Computed values

orthorhombic SnGe₂O₆ (C222, #21), at 5 GPa | mBJ | electron effective mass m*: 0.55 m_0
ScAlO3 (C2/m), -1.5% biaxial strain in the (001) plane | PET-OMAD-S (machine-learned potential) | V/N: 10.1 Å³/atom; vs expt.: unstrained ScAlO3 (Pnma): volume 9.30 Å³/atom (293 K, diffraction)
hexagonal Mo₂S₃Se (P6̄m2, #187) | GFN1-xTB (tight binding) (remark: doubtful: it relaxed to a cell whose proportions differ from the given one's by over 8%) | V/N: 18.4 Å³/atom
Ba2YGaTe5 (Cmc21), -1.2% uniaxial strain along [001] | DFT (LDA) | lattice parameter along the a axis: 4.431 Å | lattice parameter b: 19.93 Å | length of lattice vector c: 13.57 Å | crystallographic density D_x: 5.934 g/cm^3 | average nearest-neighbor distance ⟨d_NN⟩: 2.907 Å | shortest Ga–neighbor distance in the first coordination shell: 2.575 Å; vs expt.: Ba2YGaTe5 (Cmc21): a = 4.441, b = 20.035, c = 14.053 Å (153 K, diffraction, on the paper's own axes)
orthorhombic Al₅Ag₃ (Amm2, #38) | PET-OMat-S (machine-learned potential) (remark: without LO-TO splitting) | top zone-centre optical mode: 300 cm^-1
rhombohedral TiZrPb₂O₆ (R3m, #160) | DFT (PBEsol) | V/N: 13.3 Å³/atom
tetragonal FeTa₂B₂ (P4/mbm, #127) | DFT (PBE) | V/N: 11.3 Å³/atom
orthorhombic TiBaO₃ (Amm2, #38), -1.2% biaxial strain parallel to (001) | PBE0 | calculated minimum direct energy gap: 4.624 eV; vs expt.: unstrained TiBaO3 (tetragonal, P4mm): smallest direct gap 3.13 eV (single crystal, 298 K, from k^2 extrapolation, optical absorption edge)
rhombohedral RuZrN₂ (R3̄m, #166), uniaxial strain ∥ [112̄0]: +3% | DFT (PBEsol) | V/N: 10.5 Å³/atom
monoclinic IrCo₃Si₈ (C2/m, #12) | DFT (LDA) | DOS near E_F (about ±0.4 eV): 0.351 states/eV per atom
hexagonal WMoN₂ (P6̄m2, #187) | revTPSS | DOS near E_F (about ±0.2 eV): 0.525 states/eV per atom
orthorhombic CuY₂RbS₄ (Cmcm, #63) | DFT (PBE) | calculated minimum direct energy gap: 1.091 eV
half-Heusler FeVSb | GW (G0W0@LDA) (remark: doubtful: the gap is so narrow that the bands may be crossed or inverted) | calculated bandgap: 0.11 eV
rhombohedral LaRbAsCl (R3m, #160), +1% biaxial strain parallel to (0001), zero out-of-plane strain | HSE06@PBE | calculated bandgap: 2.70 eV
monoclinic AlGa₃O₆ (Cm, #8) | DFT (PBE) | lattice parameter along the a axis: 12.31 Å | lattice parameter b: 3.040 Å | length of lattice vector c: 5.839 Å | crystallographic density D_x: 5.204 g/cm^3 | average nearest-neighbor distance ⟨d_NN⟩: 1.878 Å | conventional-cell β: 104.0 deg
Ba3CoIrO6 (C2/c) | PBE+U | formation enthalpy: -2.28 eV atom⁻¹